First-principles data

Formula	Space group	Case	Method	Remark	Result	experiment
rutile MnF2	P42/mnm	(001) surface, 9.9 Å film	HSE03	not the ground state	ionization potential 5.8 eV	-
orthorhombic OsB2	Pmmn	(100) surface, 5.7 Å film	PBE	-	work function φ 5.2 eV	-
ordered Ga₀.₂Al₀.₈As	Cm	-	r²SCAN	-	atomic volume 23 Å3/atom	-
Pt₂Pd₂SiGe₃	I4mm	-	PBE	-	density of states within about 0.4 eV of the Fermi energy 0.230 states/eV per atom; ΔH_mix relative to Pd₄SiGe₃ (I4mm) and Pt₄SiGe₃ (I4mm) 3.300 meV/atom	-
tantala	Pmmn	(100) face, t_film = 3.8 Å	PET-OMAD-S+D3(BJ) (machine-learned potential)	doubtful	γ_surf 0.8 J/m2	-
Rb2LiRhCl6	P-3m1	(10-10) surface, 6.0 Å film	PBEsol	-	mean nearest-neighbor separation 2.538 Å; slab thickness between the outermost nuclei 3.747 Å; min. internuclear distance 2.346 Å	-
rhombohedral bismuth(III) selenide	-	2D form, 1 layer thick	HSE06	-	computed E_gap 1.5 eV	Bi2Se3 (tetradymite-type, 6 quintuple layers, R-3m): optical gap 0.5 eV (few layers, film, 6 layers, optical absorption)
SrF2	Pnma	(001) surface, 11.1 Å film	PBEsol	-	E_vac − E_CBM 1.0 eV	-
Ga₂Y	P6/mmm	(112̄0) face, t_film = 4.2 Å	PBE	doubtful	density of states within about 0.2 eV of the Fermi energy 0.929 states/eV per atom	-
Li2TaNbO6	R3	Mg substituting for Li (site 1 of 2), 1 in 8	PBE	doubtful	net magnetic moment of the simulation cell (spin only) 0.201 μ_B; maximum atom-resolved spin moment 0.059 μ_B	-
wolframite-type InVO4	P2/c	(010) surface, 5.7 Å film	PBE	-	γ_surf 0.2 J/m2	-
ordered ZrS₁.₅Se₀.₅	-	2D form	PBE	-	E_vac − E_CBM 5.3 eV	-
ordered PbSe₀.₆Te₀.₄	C2/m	(100) face, t_film = 12.7 Å	PBEsol	-	ionization potential 4.8 eV	-
Ru2Cu3Al5	C2/m	(100) surface, 18.2 Å film	PBEsol	-	γ_surf 2.3 J/m2	-
Ti2TaNbRu4	R-3m	Zr substituting for Nb, 1 in 4	r²SCAN	-	density of states within about 0.4 eV of the Fermi energy 0.941 states/eV per atom	-
Ga₆In₂P₆SbAs	P1	-	PBEsol+D3(BJ)	-	hole effective mass m_h* harmonically averaged over directions 0.130 m₀	-